* Gd3NbO7 (#40): HSE06 calculated least direct gap 4.61 eV
* B-V2O5 (#15): HSE06 calculated least direct gap 2.81 eV [experiment: V2O5 (Pmmn): smallest direct gap 2.3 eV (powder, diffuse reflectance)]
* Ba2PrAsS2 (I4/mmm): r2SCAN+rVV10 with independent particles and HSE06's gap, at long wavelengths long-wave birefringence by independent particles 0.663, long-wave refractive index by independent particles 3.02
* Sc5C2S3 (#166), spin-orbit: if heavy: r²SCAN resistivity at 300 K of a square wire 8 nm wide in r2SCAN, with any correction for spin-orbit coupling 50.1 μΩ cm
* FePd3 (#194): r²SCAN calculated band gap 0.00 eV [experiment: FePd3 (Pm-3m): band gap 0 eV (a metal, no gap)]
* PaTcGe (#189): r²SCAN volume 19.0 Å³ per atom
* cubic Mg2Sn, temperature: 300: Boltzmann equation in r2SCAN+rVV10 mean lattice thermal conductivity at 300 K by the Boltzmann equation in r2SCAN 8.63 W/(m K), lattice thermal conductivity in its worst direction at 300 K by the Boltzmann equation in r2SCAN 8.63 W/(m K), ratio of the best direction's lattice thermal conductivity to the worst's at 300 K by the Boltzmann equation in r2SCAN 1.00, mean width of the phonons, as a share of their frequency, in r2SCAN with dispersion forces at 300 K 1.1 %, share of the lattice thermal conductivity that is tunnelling between modes at 300 K by the Boltzmann equation in r2SCAN 2.18 % [experiment: thermal conductivity 5.9 W/(m K) (300 K)]
* alpha-MoO3 (#62), element: Mo: r2SCAN+U field gradient Vzz at Mo 6.05 10²¹ V/m², asymmetry η of the gradient at Mo 0.52, quadrupole coupling of ⁹⁵Mo 3.22 MHz, frequency of ⁹⁵Mo's highest NQR line 0.92 MHz
* LiGaWMo2O8 (#36): HSE06 calculated band gap 2.97 eV
* CrAlP (I4mm): r²SCAN electronic permittivity by r2SCAN 27.16
* TlCuTiS3 (Cmcm): HSE06 calculated band gap 0.55 eV
* InGa3N4 (#36): r²SCAN volume 12.4 Å³ per atom
* ScTiB4 (Pmmm): r²SCAN shear modulus 237 GPa, Young's modulus 526 GPa
* NaNi2O4 (Pmmn): r2SCAN+U free path beyond which half of the heat is carried at 300 K by the Boltzmann equation in r2SCAN+U 13.4 nm, share of the heat-carrying phonons' scattering that is by four-phonon collisions at 300 K by the Boltzmann equation in r2SCAN+U 11.2 %
* Ca3GeSe4 (R-3m): r2SCAN+rVV10 density 4.22 g/cm³, energy above competing phases 57 meV/atom, cohesive energy 4.45 eV/atom
* Cd4ZnTe5 (#160): HSE06 calculated least direct gap 1.57 eV [experiment: Cd0.8Zn0.2Te (alloy, F-43m): optical gap 1.57 eV (300 K, transmission cut-on energy, optical transmission)]
* zincblende BeSe: HSE06 calculated least direct gap 5.43 eV, density 4.28 g/cm³ [experiment: smallest direct gap 5.5 eV (zincblende, direct gap at zone centre), density 4.315 g/cm³ (sphalerite)]
* Cu4CdZnO8 (#82): r²SCAN density 6.56 g/cm³, energy above competing phases 44 meV/atom, cohesive energy 3.77 eV/atom
* Sr2FeCrAsO3 (#129): Meep, on r2SCAN with the gap of HSE06 wire-grid extinction ratio at 248 nm 18.9 dB, wire-grid transmittance at 248 nm 52 %
* CuReO4 (#152): r2SCAN+U volume 16.9 Å³ per atom
* 3R-TaS2: rev-vdW-DF2 energy of formation -1.13 eV per atom [experiment: TaS2 (phase not stated): formation enthalpy -84.6 kcal/mol (298 K)]
* (010)-oriented Cs2BrCl5 surface (#11): r2SCAN+rVV10 surface energy 0.16 J/m²
* BaYTiN3 (#15): HSEsol volume 15.2 Å³ per atom
* LiWN2 (P63/mmc), (10-15) surface: r²SCAN work function 4.29 eV